When tetragonal Ba2TaSnO6 [P4/mmm, tetragonal] (2/2 superlattice) is calculated with MACE-MPA-0 (machine-learned potential), the volume is 15 Å³ per atom.

We ran r2SCAN+D3(BJ) on a nanosheet of indium(II) telluride (InTe) (bilayer, 180° twist, Te above a hollow site) and found that its binding energy of the two layers is 0.231 J/m².

When a sheet of Bi2Te2S (two layers, parallel, Te over S) is calculated with r2SCAN+D3(BJ), the lattice constant a is 4.248 Å, the mean distance to the nearest neighbour is 3.016 Å, the height between the outermost atoms is 17.22 Å and the spacing of the two layers' centres is 10.19 Å.

We ran DFT-PBE on orthorhombic MnFeCo2Pt2Ni2 [Pmmm, orthorhombic] (1/1 superlattice) and found that its volume is 13 Å³ per atom.

When orthorhombic Cs2SnGeI4Br2 [Pmmm, orthorhombic] (1/1 superlattice) is calculated with DFT-PBE (remark: doubtful: it includes the strain energy of another functional's geometry), the energy of formation is -1.0 eV per atom.

We ran DFT-PBEsol on tetragonal TiNbRu2 [P4/mmm, tetragonal] and found that its lattice constant a is 3.056 Å, its lattice constant c is 6.310 Å, its density is 9.661 g/cm³, its mean distance to the nearest neighbour is 2.651 Å and its mean distance from Nb to its 14 nearest neighbours is 2.883 Å.

When a nanosheet of GeBi2Te4 is calculated with HSE06@PBE, the electron affinity is 4.0 eV.

We ran DFT (LDA) on a sheet of AsSbSe2Te (two layers, parallel, Se over Se) (remark: doubtful) and found that its electron affinity is 4.9 eV.

When Ba2Cd2BiAsF2 [P21/m] (2 + 2 superlattice) is calculated with DFT-PBE, the density is 6.604 g/cm³, the mean distance to the nearest neighbour is 2.759 Å, the lattice constant a is 9.187 Å, the lattice constant b is 4.578 Å, the lattice constant c is 9.820 Å and the β of the conventional cell is 90.01 °.

We ran MACE-MPA-0 (machine-learned potential) on monoclinic PtNiGeSi [Pm, monoclinic] and found that its energy of formation is -0.5 eV per atom.

In experiments on CsI (Pm-3m), a = 4.56 Å (CsCl type (B2), 298 K) and the density is 4.51 g/cm³ (CsCl type). When CsCl-type caesium iodide is calculated with DFT-PBEsol, the lattice constant a is 4.512 Å, the density is 4.697 g/cm³, the mean distance to the nearest neighbour is 3.907 Å and the mean distance from I to its 8 nearest neighbours is 3.907 Å.

Measurements on Cu (Fm-3m) find a volume of 11.81 Å³/atom (diffraction). We ran EAM (force field) on Cu [Fm-3m] and found that its volume is 12 Å³ per atom.